Calculated properties

r²SCAN+SOC predicts that PtP2O6F2 (P-3) has a r2SCAN gap with SOC of 2.93 eV. r²SCAN+SOC gives monoclinic Ca$_{2}$GeO$_{4}$ (P2$_{1}$/c) a r2SCAN gap with SOC of 4.48 eV. r²SCAN+SOC predicts that monoclinic Na$_{3}$LaSc$_{2}$Se$_{6}$ (C2/m) has a r2SCAN gap with SOC of 1.83 eV. r²SCAN+SOC gives orthorhombic CsNbWO$_{6}$ (Imma) a r2SCAN gap with SOC of 3.01 eV. Experiment gives CsNbWO6 (alloy, Fd-3m) a band gap of 3.5 eV (diffuse reflectance). r²SCAN+SOC gives tetragonal BaAg$_{2}$Ta$_{2}$O$_{7}$ (I4/mmm) a r2SCAN gap with SOC of 1.53 eV. r²SCAN+SOC gives orthorhombic BaLaCuTe$_{3}$ (Cmcm) a r2SCAN gap with SOC of 0.86 eV. r²SCAN+SOC gives monoclinic K$_{2}$Na$_{3}$InCl$_{6}$ (C2/m) a r2SCAN gap with SOC of 3.24 eV. r²SCAN+SOC predicts that Ag7S2BrCl2 (Imm2) has a r2SCAN gap with SOC of 0.81 eV. r²SCAN+SOC predicts that TiHSeBr (R3m) has a r2SCAN gap with SOC of 1.18 eV. r²SCAN+SOC gives cubic CaSc$_{2}$Se$_{4}$ (Fd$\bar{3}$m) a r2SCAN gap with SOC of 1.86 eV. r²SCAN+SOC gives C6H5Br3Se (C2/c) a r2SCAN gap with SOC of 1.79 eV. r²SCAN+SOC predicts that triclinic C$_{14}$H$_{28}$N$_{2}$O$_{12}$Zn (P$\bar{1}$) has a r2SCAN gap with SOC of 2.95 eV. r²SCAN+SOC gives VOF3 (P21/c) a r2SCAN gap with SOC of 3.18 eV. r²SCAN+SOC gives orthorhombic LiCu$_{3}$S$_{2}$ (Ibam) a r2SCAN gap with SOC of 1.20 eV. r²SCAN+SOC predicts that trigonal RbAgSO$_{4}$ (P31c) has a r2SCAN gap with SOC of 3.20 eV. r²SCAN+SOC gives Fr3LuF6 (I4/m) a r2SCAN gap with SOC of 4.67 eV.